First-principles data

| compound | symmetry | observed | theory | remark | calculated band gap [eV] |
|---|---|---|---|---|---|
| CsAsCl4 | P21/c | - | hybrid DFT (HSE06) | - | 4.49 |
| ScCuSi | Pnma | - | DFT (r2SCAN) | - | 0.00 |
| Na₂CdGe₂S₆ | Cc | - | r2SCAN+rVV10 | - | 2.78 |
| alpha-zinc dichloride | - | - | G0W0 with spin-orbit coupling | - | 6.86 |
| HgPo | Fm-3m | - | hybrid DFT (HSE06) | - | 0.00 |
| Sc₄C₃ | I4̄3d | - | evGW0 | - | 1.09 |
| FeZrF6 | R-3 | - | hybrid DFT (HSE06) | - | 3.84 |
| Co3ZnN | Pm-3m | - | DFT (r2SCAN) | - | 0.00 |
| DyCuSn | P6₃mc | - | DFT (r2SCAN) | 4f levels left out | 0.00 |
| CdZn3O4 | P3m1 | CdZn3O4 (alloy, P63mc): band gap 2.46 eV (film, near-band-edge luminescence) | hybrid DFT (HSE06) | - | 1.75 |
| Cd₃TeSe₂ | Fdd2 | - | hybrid DFT (HSE06) | - | 1.44 |
| BaLuAgSe₃ | Cmcm | - | r2SCAN+rVV10 | - | 1.58 |
| Sr2MnSbO6 | I4/m | - | r2SCAN+U | - | 0.81 |
| Cd₅Te₄S | R3m | - | hybrid DFT (HSE06) | - | 1.11 |
| orthorhombic silicon diarsenide | - | - | hybrid DFT (HSE06) | - | 1.50 |
| L10 iron platinum | P4/mmm | - | DFT (r2SCAN) | - | 0.00 |
| SnIrSe | P2₁/c | - | hybrid DFT (HSE06) | - | 0.91 |
| Ba₁₁Cd₈Bi₁₄ | C2/m | - | DFT (r2SCAN) | - | 0.00 |
| Ga₂Se₅ | I4/m | - | hybrid DFT (HSE06) | - | 2.33 |
| Dy₂V₂O₇ | Fd3̄m | - | hybrid DFT (HSE06) | 4f levels left out | 1.99 |
| MgZnTi₂O₆ | R3 | - | DD-r2SCANH with spin-orbit coupling | - | 5.62 |
| Tb₂CF₂ | P3̄m1 | - | r2SCAN+D4 | 4f levels left out | 1.33 |
| PbSc₂S₄ | Pnma | - | hybrid DFT (HSE06) | - | 2.40 |
| Ag2HgSiSe3S | Cm | - | hybrid DFT (HSE06) | - | 1.22 |